Computed values

wurtzite InN (space group P63mc, no. 186) by DFT (PBEsol) → volume per atom 15.5 A^3/atom [experimental value: volume 15.39 Å³/atom (diffraction)]
HfTi3 (space group P63/mmc, no. 194) by PET-OMat-S (machine-learned potential) → volume per atom 18.6 A^3/atom
CaCN2 (space group C2/m, no. 12) by MACE-MPA-0 (machine-learned potential) → volume per atom 15.1 A^3/atom [experimental value: CaCN2 (R-3m): volume 14.54 Å³/atom (diffraction)]
Ti2ZrSnO8 (space group I-4) by DFT (PBEsol) → volume per atom 10.6 A^3/atom
YScTa2O8 (space group P2, no. 3) by DFT (PBEsol) → volume per atom 12.1 A^3/atom
ZnCd4S4Te (space group I-4m2) by DFT (PBEsol) → volume per atom 25.2 A^3/atom
zinc-blende GaBi by DFT (r2SCAN) → volume per atom 32.1 A^3/atom
LaNbO4 (space group P2/c) by DFT (PBEsol) → volume per atom 13.5 A^3/atom [experimental value: LaNbO4 (C2/c): volume 13.95 Å³/atom (diffraction)]